Computed values

With r²SCAN+rVV10, we obtain for SrBiO2Cl (Cmcm) a calculated minimum direct band gap of 4.00 eV. Experimentally, it has a band gap of 3.5 eV (powder).
With PBE, we obtain for La2YScO6 (P21/c) a calculated minimum direct band gap of 4.18 eV.